PtC10N2H8Cl4 (P-1): theory against experiment

### Volume
| source | value | notes |
|---|---|---|
| experiment | 12.78 Å³/atom | 150 K, diffraction |
| experiment | 13.56 Å³/atom | 150 K, diffraction |
| r2SCAN+rVV10 | 12.33 Å³/atom | calculated |